Simulation summary

Ba2Ga2O5 (space group Imma, orthorhombic) / MACE-MPA-0 (machine-learned potential) / volume per atom: 15.2 A^3/atom
ordered Hf0.5Zr0.5I2Cl (space group C2, monoclinic), ε_biax = +2% in the (001) plane / r2SCAN+D3(BJ) / volume per atom: 36.8 A^3/atom
nickel (space group Fm-3m, cubic), ε_biax = +0.5% in the (110) plane / SevenNet-0 (machine-learned potential) / volume per atom: 10.8 A^3/atom; vs lab value: unstrained Ni (Fm-3m): volume 10.94 Å³/atom (293 K, diffraction)
magnetite (Fe3O4) (space group Fd-3m), -1% uniaxial strain along [110] / r2SCAN meta-GGA / volume per atom: 10.4 A^3/atom; vs lab value: unstrained Fe3O4 (Fd-3m): volume 10.57 Å³/atom (diffraction)
Os4O5 (space group Cmcm) / DFT (PBEsol) / volume per atom: 12.0 A^3/atom
Cd4ZnHgSe5Te (space group Cm), +3% uniaxial strain along [001] / DFT (PBEsol) / volume per atom: 28.5 A^3/atom
NbS4Sn (space group P2/m, monoclinic) / HSE06+D3(BJ) / volume per atom: 20.4 A^3/atom
disodium cyanamide (space group C2/m, monoclinic) / HSE06 hybrid DFT / volume per atom: 13.1 A^3/atom